First-principles data

In experiments on NiSi3P4 (I-42m), the thermal conductivity is 10 W/(m K) (polycrystal, 300 K, PPMS thermal transport option). According to Boltzmann equation in r2SCAN, NiSi₃P₄ (I4̄2m) has a relative coherence contribution to the lattice thermal conductivity at room temperature (BTE, r2SCAN) of 0.00 %, a max/min LTC anisotropy at room temperature (DFT-r2SCAN + BTE) of 1.16, a minimum principal component of κph(300 K) from the BTE at the r²SCAN level of 41.94 W/(m·K), an average phonon linewidth-to-frequency ratio at room temperature from the Boltzmann transport equation with r2SCAN of 0.40 % and an avg. lattice thermal conductivity (LTC) at room temperature with the r2SCAN meta-GGA of 46.39 W/(m·K). At the Boltzmann equation in r2SCAN level, InAl2F9 (P321) shows a relative coherence contribution to the lattice thermal conductivity at room temperature (BTE, r2SCAN) of 12.22 %, a max/min LTC anisotropy at room temperature (DFT-r2SCAN + BTE) of 1.58, a minimum principal component of κph(300 K) from the BTE at the r²SCAN level of 3.28 W/(m·K), an average phonon linewidth-to-frequency ratio at room temperature from the Boltzmann transport equation with r2SCAN of 2.51 % and an avg. lattice thermal conductivity (LTC) at room temperature with the r2SCAN meta-GGA of 3.9 W/(m·K). Measurements on ScN (Fm-3m) find a thermal conductivity of 27.9 W/(m K) (cubic). At the Boltzmann equation in r2SCAN level, rock-salt ScN shows a relative coherence contribution to the lattice thermal conductivity at room temperature (BTE, r2SCAN) of 0.46 %, a max/min LTC anisotropy at room temperature (DFT-r2SCAN + BTE) of 1.00, a minimum principal component of κph(300 K) from the BTE at the r²SCAN level of 39.35 W/(m·K), an average phonon linewidth-to-frequency ratio at room temperature from the Boltzmann transport equation with r2SCAN of 1.26 % and a directionally averaged lattice thermal conductivity κL at room temperature from the r2SCAN phonon BTE of 39.35 W/(m·K). At the Boltzmann equation in r2SCAN+rVV10 level, MoB₂S₄ (P6̄m2) shows a relative coherence contribution to the lattice thermal conductivity at room temperature (BTE, r2SCAN) of 0.00 %, an average frequency-normalised phonon broadening at room temperature from r2SCAN including dispersion interactions of 0.2 % and a directionally averaged lattice thermal conductivity κL at room temperature from the r2SCAN phonon BTE of 90.87 W/(m·K). At the Boltzmann equation in r2SCAN+rVV10 level, CdZnSe₂ (P4̄m2) shows a relative coherence contribution to the lattice thermal conductivity at room temperature (BTE, r2SCAN) of 1.16 %, a max/min LTC anisotropy at room temperature (DFT-r2SCAN + BTE) of 1.14, a minimum principal component of κph(300 K) from the BTE at the r²SCAN level of 6.11 W/(m·K), an average phonon linewidth-to-frequency ratio at room temperature from the Boltzmann transport equation with r2SCAN of 1.93 % and an average lattice thermal conductivity at room temperature (r2SCAN+rVV10) of 6.7 W/(m·K). At the Boltzmann equation in r2SCAN level, PtSnO₄ (Pmn2₁) shows a relative coherence contribution to the lattice thermal conductivity at room temperature (BTE, r2SCAN) of 1.00 %, a κL,max/κL,min (r2SCAN, 300 K) of 2.1, a lattice thermal conductivity along the least conductive direction at room temperature (r2SCAN) of 24.43 W/(m·K), a mean fractional phonon linewidth ⟨Γ/ω⟩ at room temperature from r²SCAN of 0.5 % and a directionally averaged lattice thermal conductivity κL at room temperature from the r2SCAN phonon BTE of 34.41 W/(m·K). At the Boltzmann equation in r2SCAN level, Ge₉O₃N₁₀ (P2₁/m) shows a relative coherence contribution to the lattice thermal conductivity at room temperature (BTE, r2SCAN) of 2.02 %, a κL,max/κL,min (r2SCAN, 300 K) of 8.2, a lattice thermal conductivity along the least conductive direction at room temperature (r2SCAN) of 5.22 W/(m·K), a mean fractional phonon linewidth ⟨Γ/ω⟩ at room temperature from r²SCAN of 0.6 % and a directionally averaged lattice thermal conductivity κL at room temperature from the r2SCAN phonon BTE of 19.52 W/(m·K). At the Boltzmann equation in r2SCAN level, Mg₂Pt₃O₈ (R3̄m) shows a relative coherence contribution to the lattice thermal conductivity at room temperature (BTE, r2SCAN) of 1.63 %, a max/min LTC anisotropy at room temperature (DFT-r2SCAN + BTE) of 2.21, a minimum principal component of κph(300 K) from the BTE at the r²SCAN level of 11.73 W/(m·K), an average phonon linewidth-to-frequency ratio at room temperature from the Boltzmann transport equation with r2SCAN of 1.38 % and an avg. lattice thermal conductivity (LTC) at room temperature with the r2SCAN meta-GGA of 21.2 W/(m·K). At the Boltzmann equation in r2SCAN level, Mg₂InPN₄ (Pmn2₁) shows a relative coherence contribution to the lattice thermal conductivity at room temperature (BTE, r2SCAN) of 0.58 %, a κL,max/κL,min (r2SCAN, 300 K) of 1.3, a lattice thermal conductivity along the least conductive direction at room temperature (r2SCAN) of 25.15 W/(m·K), a mean fractional phonon linewidth ⟨Γ/ω⟩ at room temperature from r²SCAN of 0.6 % and a directionally averaged lattice thermal conductivity κL at room temperature from the r2SCAN phonon BTE of 30.69 W/(m·K). At the Boltzmann equation in r2SCAN level, Li₂BaSiS₄ (I4̄2m) shows a relative coherence contribution to the lattice thermal conductivity at room temperature (BTE, r2SCAN) of 4.60 %, a max/min LTC anisotropy at room temperature (DFT-r2SCAN + BTE) of 1.10, a minimum principal component of κph(300 K) from the BTE at the r²SCAN level of 2.97 W/(m·K), an average phonon linewidth-to-frequency ratio at room temperature from the Boltzmann transport equation with r2SCAN of 2.57 % and an avg. lattice thermal conductivity (LTC) at room temperature with the r2SCAN meta-GGA of 3.2 W/(m·K). According to Boltzmann equation in r2SCAN+rVV10, AgCuGa₂Te₂Se₂ (C2) has a relative coherence contribution to the lattice thermal conductivity at room temperature (BTE, r2SCAN) of 4.47 %, a max/min LTC anisotropy at room temperature (DFT-r2SCAN + BTE) of 1.31, a minimum principal component of κph(300 K) from the BTE at the r²SCAN level of 1.92 W/(m·K), an average frequency-normalised phonon broadening at room temperature from r2SCAN including dispersion interactions of 3.0 % and a directionally averaged lattice thermal conductivity κL at room temperature from the r2SCAN phonon BTE of 2.21 W/(m·K). According to Boltzmann equation in r2SCAN, LaBiO₄ (C2/c) has a relative coherence contribution to the lattice thermal conductivity at room temperature (BTE, r2SCAN) of 7.08 %, a max/min LTC anisotropy at room temperature (DFT-r2SCAN + BTE) of 1.46, a lattice thermal conductivity along the least conductive direction at room temperature (r2SCAN) of 3.70 W/(m·K), an average phonon linewidth-to-frequency ratio at room temperature from the Boltzmann transport equation with r2SCAN of 2.42 % and a directionally averaged lattice thermal conductivity κL at room temperature from the r2SCAN phonon BTE of 4.36 W/(m·K). At the Boltzmann equation in r2SCAN+rVV10 level, Cu₂ZnSnTe₂Se₂ (C2) shows a relative coherence contribution to the lattice thermal conductivity at room temperature (BTE, r2SCAN) of 1.49 % and an average phonon linewidth-to-frequency ratio at room temperature from the Boltzmann transport equation with r2SCAN of 1.88 %. At the Boltzmann equation in r2SCAN level, calcite LuBO3 (R-3c) shows a relative coherence contribution to the lattice thermal conductivity at room temperature (BTE, r2SCAN) of 2.55 %, a max/min LTC anisotropy at room temperature (DFT-r2SCAN + BTE) of 1.09, a minimum principal component of κph(300 K) from the BTE at the r²SCAN level of 8.61 W/(m·K), a mean fractional phonon linewidth ⟨Γ/ω⟩ at room temperature from r²SCAN of 1.7 % and an avg. lattice thermal conductivity (LTC) at room temperature with the r2SCAN meta-GGA of 8.87 W/(m·K). At the Boltzmann equation in r2SCAN level, Zn₂Ge₂AsP₃ (C2) shows a relative coherence contribution to the lattice thermal conductivity at room temperature (BTE, r2SCAN) of 0.31 %, a κL,max/κL,min (r2SCAN, 300 K) of 1.2, a lattice thermal conductivity along the least conductive direction at room temperature (r2SCAN) of 25.76 W/(m·K), a mean fractional phonon linewidth ⟨Γ/ω⟩ at room temperature from r²SCAN of 0.7 % and a directionally averaged lattice thermal conductivity κL at room temperature from the r2SCAN phonon BTE of 28.03 W/(m·K). According to Boltzmann equation in r2SCAN, CuBeGaSe₃ (Cm) has a relative coherence contribution to the lattice thermal conductivity at room temperature (BTE, r2SCAN) of 0.65 %, a max/min LTC anisotropy at room temperature (DFT-r2SCAN + BTE) of 1.31, a minimum principal component of κph(300 K) from the BTE at the r²SCAN level of 9.31 W/(m·K), an average phonon linewidth-to-frequency ratio at room temperature from the Boltzmann transport equation with r2SCAN of 1.24 % and a directionally averaged lattice thermal conductivity κL at room temperature from the r2SCAN phonon BTE of 10.68 W/(m·K).